Computed values

With PBE+U, we obtain for Al4 Mn2 O9 in Pbam a maximum spin magnetic moment on a single atom of 3.910 Bohr magnetons.
Calculations on Au1 Co1 Fe2 in P4/mmm (-1.5% biaxial strain in the (110) plane) with SevenNet-l3i5 (machine-learned potential) (remark: doubtful: it relaxed to a cell whose proportions differ from the given one's by over 8%) yield an energy relative to the unstrained structure of 5.041 meV per atom and a mean in-plane normal stress in the tension-positive convention of -4.016 GPa.
Calculations on Ni1 Pt1 Sn2 Zr2 in R3m with GW (G₀W₀@PBE) yield a computed bandgap energy of 0.97 eV.
Calculations on magnesium chromate in I41/amd with RPBE (remark: without LO-TO splitting) yield a highest-frequency Γ mode without LO–TO splitting of 919 cm⁻¹.
With optB88-vdW, we obtain for Mo4S7Se in P3m1 a conduction-band effective mass of 0.65 m_e.
With PBE, we obtain for Cu1 Si2 Zr1 in P4/nmm (-1% biaxial strain in the (001) plane) an ε⊥ (normal to the (001) plane) of 1.018 %.
With r2SCAN, we obtain for YSc5N6 in Pmmm an E_f of -2.15 eV/atom.
Calculations on ScGa2AlO6 in R3 with PBE yield an atomic volume of 10.1 A^3/atom.
With LDA, we obtain for Cu1 In1 O6 Sn2 in Pmm2 an atomic volume of 13.7 A^3/atom.
With HSE06, we obtain for Al1 As4 B3 in P-43m a computed minimum vertical band gap of 1.558 eV.
Calculations on rock-salt HfC in Fm-3m (-3% biaxial strain in the (001) plane) with PBE (remark: without LO-TO splitting) yield a highest-frequency Γ mode without LO–TO splitting of 516 cm⁻¹.
Calculations on Au1 Co1 Ge2 in Pmn21 with PBEsol yield a computed bandgap energy of 0.00 eV.
With LDA, we obtain for Ba1 Cu3 O4 in Cmmm (+3% biaxial strain in the (001) plane) a DOS near EF (about ±0.2 eV) of 0.401 states/eV per atom and a mean in-plane normal stress in the tension-positive convention of 10.33 GPa.
Calculations on Hg1 S1 Te4 in Pmmn with PET-MAD-S 1.6 (machine-learned potential) yield an atomic volume of 32.1 A^3/atom.
Calculations on TiCo2Al in P4/mmm (+3% biaxial strain in the (110) plane) with r2SCAN yield a net magnetization of 0.25 μB per atom. Experiment gives unstrained TiCo2Al (Fm-3m) a saturation moment per atom of 0.185 μB.
With PBE, we obtain for divanadium carbide in P-3m1 an atomic volume of 11.0 A^3/atom. Experiment gives V2C (Pbcn) a volume of 10.99 Å³/atom (diffraction).
Calculations on ZrTi4N5 in R-3m (+2% uniaxial strain along [0001]) with GFN1-xTB (tight binding) yield an atomic volume of 9.4 A^3/atom.
Calculations on Hf2ZrTiO8 in Pm (+1.6% uniaxial strain along [010]) with PET-MAD-S 1.6 (machine-learned potential) yield an atomic volume of 11.4 A^3/atom.
With LDA, we obtain for Ga3 In1 N3 Sb1 in P3m1 a DOS near EF (about ±0.2 eV) of 0.150 states/eV per atom.
With r2SCAN, we obtain for wurtzite zinc oxide in P63mc (+1.2% uniaxial strain along [0001]) (remark: without LO-TO splitting) a highest-frequency Γ mode without LO–TO splitting of 545 cm⁻¹. In experiments on unstrained ZnO (P63mc), the highest zone-centre phonon is 551.7 cm⁻¹ (single crystal, 10 K, inelastic neutron scattering).
With SevenNet-l3i5 (machine-learned potential), we obtain for L12-ordered AgAu3 (+1% biaxial strain in the (001) plane) an atomic volume of 18.2 A^3/atom.
With PBE, we obtain for AuGa3 in Amm2 a DOS near EF (about ±0.2 eV) of 0.349 states/eV per atom.
With rVV10, we obtain for C11b Cr2Al in I4/mmm (remark: doubtful: it includes the strain energy of another functional's geometry) an E_f of -0.12 eV/atom. As measured, it has a formation enthalpy of -32.7 kJ/mol (C11).
Calculations on Ca1 O6 Sr1 Ti2 in P4/mmm (at 1.5 GPa) with PBEsol yield a computed bandgap energy of 1.80 eV.